When Ca2LaNbO6 [C2/m] is calculated with SevenNet-0 (machine-learned potential), the bulk elastic modulus is 121 GPa.
When CdSiBi2 [I-42d] is calculated with OFR2, the volume is 33.0 A^3/atom.
When Ta2V3Nb [R-3m] is calculated with LDA, the formation energy from the elements is -0.01 eV/atom.
When kotulskite (PdTe) [P63/mmc] (-2.4% biaxial strain in the (10-10) plane) is calculated with PBEsol, the lowest zone-center optical phonon frequency (negative if imaginary) is 58.76 cm-1, the dimensionless electron–phonon coupling λel-ph is 0.618 and the electron mean free path (EMFP) at 300 K is 5.549 nm. In the lab, unstrained PdTe (P63/mmc) shows an electron–phonon coupling constant of 0.7 (polycrystal, by McMillan's formula, McMillan formula from Tc and a Debye temperature of 200 K).
When Ru2PtAl3 [P2/m] is calculated with HSE06, the calculated Eg is 0.00 eV.
We ran SCAN+rVV10 on BiSb3S6 [Cm] and found that its conduction-band effective mass is 0.25 mₑ.
We ran AM05 on AgCuZnPbTe4 [I-4] and found that its DOS within ~0.2 eV of EF is 0.340 states/eV per atom.
We ran MACE-MPA-0 (machine-learned potential) on ordered Ru3ZnSi1.5Ge0.5 [I4mm] and found that its bulk elastic modulus is 216 GPa.
We ran r2SCAN on LiVOsSi [F-43m] and found that its lattice parameter along the a axis is 5.852 Å, its mass density is 9.155 g/cm^3 and its mean nearest-neighbor separation is 2.534 Å.
When Cu2CdSiSe2Te2 [C2] is calculated with HISS, the calculated Eg is 1.84 eV.
We ran r2SCAN on V2Fe3Al [P4/mmm] and found that its lattice parameter along the a axis is 2.852 Å, its lattice constant c is 8.579 Å, its mass density is 7.052 g/cm^3 and its mean nearest-neighbor separation is 2.443 Å.
We ran MACE-MPA-0 (machine-learned potential) on ordered In0.25Ga0.5Al0.25Sb [Amm2] and found that its modulus of rigidity (Hill average) is 22.99 GPa, its Young's modulus (Voigt–Reuss–Hill average) is 59.29 GPa, its Poisson's ratio from the Hill-averaged bulk and shear moduli is 0.290, its estimated Vickers hardness (empirical correlation) is 3.471 GPa, its aggregate compressional wave velocity VP is 3.905 km s⁻¹ and its vt (polycrystal) is 2.125 km s⁻¹.
When SbGa3P4 [P3m1] is calculated with r2SCAN, the volume is 22.7 A^3/atom.
When TaNi2Ga [P4/mmm] (on the lattice of VNi2Ga) is calculated with AM05, the DOS within ~0.2 eV of EF is 0.636 states/eV per atom and the mean carrier speed at the Fermi energy is 4.633 10⁵ m/s.
We ran r2SCAN0 on ordered Sn0.5Ge0.5O2 [I4_1md] and found that its volume is 10.4 A^3/atom.
When Sc3GeTe2 [P-3m1] is calculated with PET-OMAD-S (machine-learned potential), the bulk elastic modulus is 69 GPa.
When Hf2InN [R3m] is calculated with PBEsol (remark: without LO-TO splitting), the top zone-centre optical mode is 534 cm-1.
When ScLiS2 [P3m1] is calculated with HSE06, the lowest zone-center optical phonon frequency (negative if imaginary) is 166.7 cm-1.
We ran PET-MAD-S 1.6 (machine-learned potential) on W2CSi [Pmm2] and found that its volume is 13.0 A^3/atom.
When ordered Sb1.5P1.5AsAl [Imm2] is calculated with LDA (remark: without LO-TO splitting), the top zone-centre optical mode is 428 cm-1.
When Cd4GeS5 [I4/mmm] is calculated with r2SCAN+SOC, the volume is 20.2 A^3/atom.
We ran HISS+SOC on NaIrS2 [R-3m] and found that its volume is 17.7 A^3/atom.
When ZrNi2P2 [P-3m1] is calculated with PBEsol, the mass density is 6.396 g/cm^3, the mean nearest-neighbor separation is 2.291 Å, the lattice parameter along the a axis is 3.676 Å, the lattice constant c is 6.003 Å and the mean Zr-site bond distance (CN = 6) is 2.656 Å.
When NaLuSe2 [R-3m] is calculated with MACE-MPA-0 (machine-learned potential) (remark: without LO-TO splitting), the top zone-centre optical mode is 172 cm-1.
We ran PET-OMat-S (machine-learned potential) on GaAl3P2As2 [Amm2] (at 6 GPa) and found that its direction-averaged lattice contribution to the thermal conductivity at 300 K is 34.32 W/m·K and its lattice thermal conductivity (κxx + κyy + κzz)/3 at 300 K with one isotope per element is 34.86 W/m·K.
We ran optB88-vdW on Sn2Ge9Si [P3m1] and found that its volume is 25.9 A^3/atom.
We ran HSE06 on MgSnO3 [Cmcm] and found that its calculated minimum vertical band gap is 3.832 eV.
We ran PET-OMat-S (machine-learned potential) on HfTi2 [P6/mmm] (same cell size and shape as HfZr2) (remark: without LO-TO splitting) and found that its top zone-centre optical mode is 125 cm-1.
When Zr2MoCu [P4/mmm] is calculated with MS-PBEl, the formation energy from the elements is -0.12 eV/atom.
We ran PET-OMat-S (machine-learned potential) on Ca8ZnAg3 [P422] and found that its Debye temperature from elastic wave velocities is 210.5 K.
We ran r2SCAN on Nb2Mn [I4/mcm] and found that its net spin moment is 0.49 μB/atom.
We ran PBEsol on ordered AlP0.5As0.5 [Pmc2_1] and found that its calculated minimum vertical band gap is 1.663 eV.